DFT results

[PBE] cubic KCdF3 (Im-3, no. 204): energy of formation = -2.44 eV per atom
[r2SCAN+D3] orthorhombic Bi2Se3 (Pnma, no. 62): net moment = 0.00 μB per atom
[r2SCANh] triclinic CsAs3O4Cl2 (P1, no. 1): volume = 24.5 Å³ per atom
[PBE] hexagonal W2Mo2ReC5 (P-6m2, no. 187): density = 12.89 g/cm³, energy above competing phases = 31 meV/atom, cohesive energy = 7.74 eV/atom, states at Fermi level = 0.18 per eV per atom
[r2SCAN] monoclinic BaCr2Te4 (C2/m, no. 12) (remark: the magnetic order is undecided): net moment = 0.00 μB per atom
[r2SCAN] KReO4 (Cmcm): density = 4.27 g/cm³, cohesive energy = 5.30 eV/atom [observed: KReO4 (tetragonal, I41/a): density = 4.68 g/cm³]
[HSE06 under pressure (with r2SCAN+rVV10's cells and pressures)] rhombohedral La2NbReN6 (R3, no. 146): HSE06 gap's slope with the logarithm of the volume = 2.99 eV, least direct HSE06 gap's slope with the logarithm of the volume = 4.31 eV
[DD-r2SCANH with spin-orbit coupling] trigonal Cs3Bi2Cl9 (P-3m1, no. 164): theoretical band gap = 3.86 eV [observed: Cs3Bi2Cl9 (Pnma): optical gap = 3.28 eV (the energy of the exciton peak, at room temperature, by spectroscopic ellipsometry, on a single crystal)]
[r2SCAN] cubic CrGe (P213, no. 198): net moment = 0.00 μB per atom
[HSE06] orthorhombic Rb2TlInH4 (Pmmn, no. 59): theoretical band gap = 1.02 eV
[r2SCAN] trigonal NaGaMo2O8 (P-3m1, no. 164): volume = 14.4 Å³ per atom
[r2SCAN] TlNbF3 (Pm-3m): density = 7.03 g/cm³, energy above competing phases = 348 meV/atom, cohesive energy = 4.40 eV/atom
[r2SCAN+rVV10] orthorhombic IrTe2I (Iba2, no. 45): energy of formation = -0.34 eV per atom
[PBE] orthorhombic KCuZnTe2 (Cccm, no. 66): density = 4.94 g/cm³, cohesive energy = 2.59 eV/atom [observed: KCuZnTe2 (tetragonal, I4/mmm): density = 5.172 g/cm³ (calculated from X-ray cell)]
[r2SCAN+U] triclinic Ga2Cr3O8 (P1, no. 1): density = 5.54 g/cm³
[r2SCAN+rVV10] rhombohedral InSCl (R3m, no. 160): volume = 24.6 Å³ per atom